Calculated properties

Calculations on Pd4InSi in Pnma, #62 with r2SCAN yield a volume of 16 Å³ per atom. With r2SCAN, we obtain for Ca2MgMnSe4 in P2/m, #10 a volume of 23 Å³ per atom. With r2SCAN+U, we obtain for KNiFeF6 in P312, #149 a volume of 15 Å³ per atom. With r2SCAN, we obtain for YMnGe2 in Cmmm, #65 a volume of 19 Å³ per atom. Calculations on RbLi6TaO6 in R-3m, #166 with r2SCAN yield a volume of 10 Å³ per atom. Calculations on C2H18CdN2O12S2 in P-1, #2 with r2SCAN+rVV10 yield a volume of 9 Å³ per atom. In experiments on it, the volume is 9.09 Å³/atom (293 K, diffraction). With r2SCAN+rVV10, we obtain for C14H14N4S2 in P2_1/c, #14 a volume of 10 Å³ per atom. With r2SCAN, we obtain for Ca4IrCu in C2/c, #15 a volume of 28 Å³ per atom. With r2SCAN, we obtain for ScZrFe4 in F-43m a volume of 15 Å³ per atom. With r2SCAN, we obtain for CuGeO3 in Pbam a volume of 12 Å³ per atom. As measured, CuGeO3 (Pmma) has a volume of 11.95 Å³/atom (diffraction). Calculations on Sr2AgGa3Al4 in P-4m2 with r2SCAN yield a volume of 21 Å³ per atom. Calculations on K2CeW3O12 in R-3m, #166 with r2SCAN yield a volume of 16 Å³ per atom. With r2SCAN, we obtain for CaRh2GaSi in I4mm, #107 a volume of 17 Å³ per atom. Calculations on Ba2CuZn in Amm2, #38 with r2SCAN yield a volume of 35 Å³ per atom. Calculations on LaNi4B4 in P4_2/n, #86 with r2SCAN yield a volume of 11 Å³ per atom. With r2SCAN, we obtain for NbCr4Ga in F-43m, #216 a volume of 13 Å³ per atom. Calculations on AuInGa2 in P21/m with r2SCAN yield a volume of 20 Å³ per atom. Calculations on TlCr2PaO8 in C2/m, #12 with r2SCAN yield a volume of 18 Å³ per atom. With r2SCAN, we obtain for K14In4O13 in P2_1/c, #14 a volume of 21 Å³ per atom. With r2SCAN, we obtain for Ca2IrCu3 in R-3m, #166 a volume of 17 Å³ per atom. Calculations on YPt5Si2 in Immm, #71 with r2SCAN yield a volume of 16 Å³ per atom. Calculations on Y2CuGa2 in P4/mbm with r2SCAN yield a volume of 21 Å³ per atom. Calculations on Ag5PdBr8 in I-4 with r2SCAN+rVV10 yield a volume of 25 Å³ per atom. Calculations on AgSbOS in P2_1, #4 with r2SCAN yield a volume of 22 Å³ per atom.